Simulation summary

At the PBE+D3(BJ) level, Zn2SO4 in P2/c (+1.5% biaxial strain in the (001) plane) shows a volume of 14.4 Å³ per atom.
In the lab, unstrained AlCu (C2/m) shows a volume of 14.03 Å³/atom (diffraction). At the MACE-MPA-0 (machine-learned potential) level, rhombohedral AlCu in R-3m, rhombohedral (biaxially strained by -2% in the (0001) plane) shows a volume of 13.3 Å³ per atom.
According to GGA-PBEsol, HfCoNiSi2 in I-4m2 (+1.2% biaxial strain in the (001) plane) has a volume of 13.3 Å³ per atom.
According to GGA-PBEsol, trigonal InAlN2 in P3m1, trigonal (biaxially strained by +1% in the (0001) plane) has a volume of 13.1 Å³ per atom.
At the GGA-PBE level, tetragonal Sr2TiRuO6 in P4/mmm, tetragonal ([100] axis strained uniaxially by -3%) shows a volume of 12.1 Å³ per atom.
According to GGA-PBE, SiSn in R3m has a volume of 28.2 Å³ per atom.
As measured, TlBiS2 (R-3m) has a volume of 26.59 Å³/atom (295 K, diffraction). According to SevenNet-0 (machine-learned potential), TlBiS2 in P63/mmc has a volume of 27.9 Å³ per atom.
At the LDA level, trigonal GaAl3B2N6 in P3m1, trigonal (P = 8 GPa) shows a volume of 8.7 Å³ per atom.
According to LDA, monoclinic HZO in P2_1/c, monoclinic has a volume of 12.3 Å³ per atom.
At the GGA-PBE level, cubic Mo2Ni in Fm-3m, cubic shows a volume of 15.8 Å³ per atom.
According to GGA-PBE, rhombohedral AgNiAsCl in R3m, rhombohedral (biaxially strained by +1.6% in the (0001) plane) has a volume of 19.0 Å³ per atom.
According to PW91+U, ErHF in F-43m (at 12 GPa) has a volume of 12.2 Å³ per atom.